DFT results

Within DFT-PBEsol, RuPt2Al4 (C2/m) is found to have a volume of 15.3 A^3/atom.

hcp aluminum (at 5 GPa) was studied in EAM (force field), where its volume equals 15.2 A^3/atom. Measurements on Al (Fm-3m) at ambient pressure find a volume of 16.41 Å³/atom (diffraction).

Na2LiCu3Si6 (R32) was studied in DFT (r2SCAN), where its volume equals 21.5 A^3/atom.

YRh3Si2 (P6/mmm) was studied in PET-OMat-S (machine-learned potential), where its volume equals 16.1 A^3/atom.

MnCo3 (P63/mmc) (+2% biaxial strain in the (0001) plane) was studied in DFT (r2SCAN) (remark: doubtful), where its volume equals 11.9 A^3/atom.

Mn3FeCo4 (P4/mmm) was studied in rVV10, where its volume equals 11.8 A^3/atom.

Within PET-OMat-S (machine-learned potential), Heusler ZrCo2Sn is found to have a volume of 15.6 A^3/atom. As measured, ZrCo2Sn (Fm-3m) has a volume of 15.13 Å³/atom (diffraction).

MgAlInHfO6 (R3) was studied in hybrid DFT (HSE06), where its volume equals 10.9 A^3/atom.

Within hybrid DFT (HSE06), Sc4ZrAg (P4/mmm) (+2.4% biaxial strain in the (001) plane) is found to have a volume of 24.1 A^3/atom.

rock-salt barium oxide (Fm-3m) was studied in AM05, where its volume equals 21.1 A^3/atom.

Within DFT (r2SCAN), HgScAlSe2Te2 (C2) is found to have a volume of 31.5 A^3/atom.

Ge6S3Se2Te (Cm) (-2.4% biaxial strain in the (001) plane) was studied in DFT-PBEsol, where its volume equals 21.0 A^3/atom.

Ti5Ge3C (P63/mcm) was studied in DFT (r2SCAN), where its volume equals 14.4 A^3/atom.

Within DFT-PBEsol, Ba2Zn7Ge (P-4m2) is found to have a volume of 21.1 A^3/atom.

Pb2MgSSe2 (I4mm) was studied in DFT (r2SCAN), where its volume equals 26.0 A^3/atom.

Within DFT (r2SCAN), tetragonal thallium monoselenide is found to have a volume of 29.4 A^3/atom. Measurements on it find a volume of 28.02 Å³/atom (diffraction).

Within hybrid DFT (HSE06), CdZn5Se4Te2 (P31m) (-0.8% biaxial strain in the (0001) plane) is found to have a volume of 25.7 A^3/atom.

Within rev-vdW-DF2, titanium diselenide (R-3m) is found to have a volume of 22.3 A^3/atom. Experiment gives TiSe2 (P-3m1) a volume of 21.80 Å³/atom (diffraction).

Within DFT-PBEsol, Ge2SnSSe2 (P-3m1) is found to have a volume of 22.1 A^3/atom.

Within DFT-PBEsol, Ta11W (Cmmm) (+4.5% biaxial strain in the (001) plane) is found to have a volume of 18.0 A^3/atom.

C10H6Cl2AuI4N2 (P-1) was studied in rVV10, where its volume equals 17.6 A^3/atom.

HfPd (Pmma) was studied in DFT (r2SCAN), where its volume equals 18.0 A^3/atom.

Within DFT (r2SCAN), TaNb11 (Immm) is found to have a volume of 18.0 A^3/atom.

Within DFT-PBEsol, PdNi3Sn3 (Cm) is found to have a volume of 16.5 A^3/atom.